Computed values

r²SCAN gives the (100) tetragonal Ta2WTiC4 surface [I-4m2, no. 119] (8.8 Å slab) a calculated energy band gap of 0.00 eV.

HSE06 predicts that the (101) tetragonal Nb3Si2 surface [P4/mbm, no. 127] (7.7 Å slab) has a DOS within ~0.2 eV of E_F of 0.428 states/eV per atom.

HSE06 predicts that the (100) surface of V5Mo7 [C2/m] (6.5 Å film) (remark: doubtful: it includes the strain energy of another functional's geometry) has a surface energy of 3.31 J m-2.

GGA-PBEsol predicts that triclinic V2Mo13 [P-1, no. 2] has a compression modulus of 270 GPa.

WC gives monoclinic NbVW2O10 [C2, no. 5] (remark: doubtful: it includes the strain energy of another functional's geometry) an energy of mixing ΔE_mix (reference states: NbWO5 and VWO5, both in space group C2/c) of 32.00 meV atom⁻¹.

SG4 gives a neutral vacancy on the Cu sublattice (V_Cu) (next to 8 Cu and 4 Pd) in tetragonal RhPdCu6 [P4/mmm, no. 123] (relative to the pure elements, supercell of 32 atoms) (remark: doubtful: it includes the strain energy of another functional's geometry) an energy of formation of 1.46 eV.

optB88-vdW predicts that hexagonal Mg3CuAl3Ge2 [P-62m, no. 189] has a DOS within ~0.4 eV of E_F of 0.284 states/eV per atom.

GGA-PBEsol gives Si incorporated on the Ge sublattice (Si_Ge) (next to 6 Os and 3 Sc) in hexagonal ScOsGe [P-62m, no. 189] (site fraction 1/9) an energy of substitution of -1.28 eV.

HSE06+D3(BJ) gives Te incorporated on the Se sublattice (Te_Se) (site 1 of 5) in monoclinic Ta2W3S5Se5 [Cm, no. 8] (site fraction 1/15) an energy of substitution of 0.88 eV.

r²SCAN gives a film with its surfaces parallel to the (001) planes of thorium(IV) carbide (ThC) (≈8-Å-thick layer) a DOS within ~0.2 eV of E_F of 0.328 states/eV per atom.

HSE06 gives Zr substituting for V in Ni3V2O8 [Cmce] (1 in 4) a calculated largest spacing between adjacent energy levels near the Fermi level of 2.231 eV, a calculated HOMO-LUMO gap of 0.273 eV, a net magnetic moment of the simulation cell (spin only) of 11 Bohr magnetons and a maximum local spin moment of 1.716 Bohr magnetons. Experiment gives undoped Ni3V2O8 (Kagome staircase, commensurate antiferromagnetic state, Cmce) a band gap of 2.35 eV (single crystal, 1.6 K, optical absorption).

r2SCAN+D3(BJ) predicts that GaAlBAs3 [Imm2] has a calculated energy band gap of 0.99 eV.

r²SCAN gives a 2D sheet of monoclinic Mg2MnCl6 [C2/m, no. 12] (2-layer stack) an ionisation energy of 6.90 eV.

r²SCAN predicts that a neutral vacancy on the Fe sublattice (V_Fe) (11-fold site) in monoclinic Fe10GaAl5 [C2, no. 5] (relative to the pure elements, supercell of 32 atoms) (remark: doubtful: the cells may differ in a second way, such as a distortion that only some of them made, so their differences needn't come from the stated change) has an energy of formation of 0.09 eV.

PET-OMat-S (machine-learned potential) gives tetragonal IrCu3 [P4/nmm, no. 129] a lowest zone-center optical phonon frequency (negative if imaginary) of 60.91 cm^-1.

HSE06 predicts that Ta incorporated on the In sublattice (Ta_In) in wurtzite indium monoarsenide [P6_3mc, no. 186] (6.25% Ta substitution) (remark: doubtful: the moment doesn't fit the electron count, so bands are partly filled on this k-mesh) has a calculated largest spacing between adjacent energy levels near the Fermi level of 0.545 eV, a calculated HOMO-LUMO gap of 0.000 eV, a net magnetic moment of the simulation cell (spin only) of 1.75 Bohr magnetons and a maximum local spin moment of 1.077 Bohr magnetons. As measured, InAs (wurtzite, P63mc) has a band gap of 0.48 eV (nanostructure, 10 K, polarized photocurrent spectroscopy).

r²SCAN gives S incorporated on the P sublattice (S_P) (site 1 of 5) in trigonal Al3B5P5As3 [P3m1, no. 156] (site fraction 1/15) (remark: doubtful: the cells may differ in a second way, such as a distortion that only some of them made, so their differences needn't come from the stated change) an energy of substitution of 1.23 eV.

HSE06 predicts that Na incorporated on the Rb sublattice (Na_Rb) in orthorhombic RbKPtTe2 [Imm2, no. 44] (site fraction 1/8) has a calculated largest spacing between adjacent energy levels near the Fermi level of 1.483 eV and a calculated HOMO-LUMO gap of 1.483 eV.

r²SCAN predicts that a neutral vacancy on the Br sublattice (V_Br) in monoclinic BaH2O7Br2 [C2/c, no. 15] (supercell of 24 atoms) has a calculated largest spacing between adjacent energy levels near the Fermi level of 1.771 eV and a calculated HOMO-LUMO gap of 1.771 eV.

HSE06 gives La incorporated on the Lu sublattice (La_Lu) in zircon-type lutetium vanadate (site fraction 1/6) a calculated largest spacing between adjacent energy levels near the Fermi level of 4.578 eV and a calculated HOMO-LUMO gap of 4.578 eV. Experimentally, undoped LuVO4 (I41/amd) has a band gap of 3.8 eV (single crystal).

r2SCAN+D4+SOC predicts that the (100) tetragonal BaAlSiF surface [P4/nmm, no. 129] (8.4 Å slab) has an electron affinity (EA) of 3.15 eV.

r²SCAN predicts that hexagonal Ti6CuSe2 [P-62m, no. 189] has an atomic volume of 15.7 A^3/atom.

GGA-PBEsol gives neutral Gd on the Sr site (Gd_Sr) in cubic SrGd2O4 [Fd-3m, no. 227] (supercell of 28 atoms) (remark: doubtful) a net magnetic moment of the simulation cell (spin only) of 62.33 Bohr magnetons and a maximum local spin moment of 6.828 Bohr magnetons.

PET-OMat-S (machine-learned potential) gives tetragonal PtAu3Pd2Cu6 [I4mm, no. 107] a polycrystalline transverse sound velocity of 1.785 km s⁻¹ and a Θ_D (elastic) of 247.2 K.

r2SCAN+rVV10 predicts that the (110) cubic MoMnAs surface [F-43m, no. 216] (11.9 Å slab) (remark: doubtful) has a net spin moment of 0.23 Bohr magnetons per atom.

SCAN+rVV10 gives the (10-10) hexagonal Ru5Ir surface [P-62m, no. 189] (12.1 Å slab) a DOS within ~0.2 eV of E_F of 1.242 states/eV per atom.

r²SCAN gives a neutral Ni-on-Bi antisite in Ni2In2Bi [P3m1] (30-atom cell) a DOS within ~0.4 eV of E_F of 0.480 states/eV per atom.

GGA-PBEsol predicts that the (100) surface of Ga2STe2 [Imm2] (8.2 Å film) has an ionisation energy of 5.40 eV.

r²SCAN gives monoclinic Ca2RuIrO6 [C2/m, no. 12] an average nearest-neighbor distance around Ir (CN = 6) of 2.022 Å and an average nearest-neighbor distance around Ru (CN = 6) of 2.017 Å.

r²SCAN predicts that Ga substituting for Ni in NiTl2OsO6 [Fm-3m] (1 in 4) (remark: not the ground state) has an energy of substitution of -1.67 eV.

r²SCAN gives Ta incorporated on the Ba sublattice (Ta_Ba) in cubic perovskite barium metastannate (site fraction 1/7) a volume change per atom of 5.157 %.

PBEsol+DMFT gives Br incorporated on the C sublattice (Br_C) (site 2 of 3) in rhombohedral Ti8C5 [R-3m, no. 166] (site fraction 1/10) a largest local d moment surviving at long times in the paramagnet of 0.118 Bohr magnetons and a maximum equal-time d-shell moment of 1.591 Bohr magnetons.